DFT (PBE) run on cadmium pyrovanadate (Cd2V2O7) (space group Fd-3m) finished: CBM effective mass = 0.72 mₑ
DFT-LDA run on nitratine (sodium nitrate), under 6 GPa pressure finished: CBM effective mass = 2.70 mₑ
DFT-LDA run on yttrium chromite (YCrO3) (space group R-3c), (0001) in-plane biaxial strain of -1% finished: calculated E_g^dir = 1.267 eV
DFT (PBE) run on rock salt hafnium carbide finished: average DOS within approximately ±0.2 eV of the Fermi level = 0.142 states/eV per atom, Drude ħω_p (rms average over x, y and z) = 3.557 eV, product of resistivity and electron mean free path, averaged over directions = 27.11 10⁻¹⁶ Ω m²
DFT (PBE) run on Pb3C2Ge (space group P3m1) finished: volume per atom = 23.6 Å³ per atom
PW91 run on AlNO4 (space group P3_221) (remark: doubtful) finished: m_h* (harmonic average over directions) = 5.746 mₑ
PBE0 run on Hg3S2Se (space group P3m1), under 6 GPa pressure finished: calculated E_g^dir = 0.517 eV
LDA (VWN) run on cubic strontium titanate (space group Pm-3m), +3% equibiaxial strain in (001), other strain components zero finished: calculated electronic band gap = 1.64 eV; vs expt.: unstrained SrTiO3 (Pm-3m): band gap = 3.2 eV (298 K)
r2SCAN meta-GGA run on ScAl2P3 (space group P-6m2) finished: average DOS within approximately ±0.2 eV of the Fermi level = 0.138 states/eV per atom
PET-OMAD-S (machine-learned potential) run on TiWO5 (space group I4mm) (remark: without LO-TO splitting) finished: highest-frequency Γ mode without LO–TO splitting = 1010 cm^-1
PBE+D3(BJ) run on AlB3N4 (space group Pmm2), under 4.5 GPa pressure finished: unit cell dimension a = 2.628 angstrom, lattice constant b = 5.855 angstrom, length of lattice vector c = 4.690 angstrom, mass density = 2.656 g/cm³, average nearest-neighbor distance ⟨d_NN⟩ = 1.494 angstrom, smallest first-neighbour distance of nitrogen = 1.362 angstrom
r2SCAN meta-GGA run on La3MnO6 (space group Cmc21) finished: max. atomic spin moment m_s = 3.600 μ_B
DFT (PBEsol) run on beta-silicon nitride, (10-10) in-plane biaxial strain of -0.5% finished: volume per atom = 10.5 Å³ per atom; vs expt.: unstrained Si3N4 (P63/m): volume = 10.39 Å³/atom (150 K, diffraction)
GW (G₀W₀@PBE) run on t-zirconia, under uniaxial strain of +1% in the [110] direction finished: calculated electronic band gap = 5.42 eV; vs expt.: unstrained ZrO2 (tetragonal, P42/nmc): band gap = 5.8 eV
DFT (PBEsol) run on L12 Pt3Pb finished: average DOS within approximately ±0.2 eV of the Fermi level = 0.280 states/eV per atom, mean Fermi speed = 3.044 10⁵ m/s, Voigt–Reuss–Hill shear modulus = 53.19 GPa, E_VRH = 147.0 GPa, c11 = 259.8 GPa, c12 = 180.7 GPa
DFT (PBEsol) run on Hf2Au3Ga3 (space group Amm2), under uniaxial strain of -0.8% in the [001] direction finished: volume per atom = 17.1 Å³ per atom
DFT (PBE) run on GaIn3O6 (space group Cm) finished: calculated electronic band gap = 0.97 eV
HSE06@PBE run on Pb2HfSnO6 (space group Pmm2), (010) in-plane biaxial strain of +2% finished: calculated E_g^dir = 3.883 eV
DFT (PBE) run on Ti4MoN5 (space group R-3m), (0001) in-plane biaxial strain of -2% finished: volume per atom = 9.5 Å³ per atom
DFT (PBE) run on Li7Pb2 (space group Cmmm) finished: softest optical mode frequency at q = 0 (negative if unstable) = 37.76 cm^-1
optB88-vdW run on Sr2PdAu3Ge4 (space group Ibam), ordered Ibam structure with 25% unlike-atom pairs finished: average DOS within approximately ±0.4 eV of the Fermi level = 0.399 states/eV per atom
DFT (PBEsol) run on CdMgTe2 (space group P3m1), (0001) in-plane biaxial strain of -0.8% finished: softest optical mode frequency at q = 0 (negative if unstable) = 30.95 cm^-1, average ε_∞ = 6.912, polarization-averaged long-wavelength refractive index = 2.629
DFT (PBE) run on cubic cesium lead bromide finished: volume per atom = 43.3 Å³ per atom; vs expt.: volume = 40.45 Å³/atom (diffraction)
revPBE run on SnHfSiO6 (space group P222_1), ordered P2221 structure with 100% unlike-atom pairs (remark: doubtful) finished: m_h* (harmonic average over directions) = 3.663 mₑ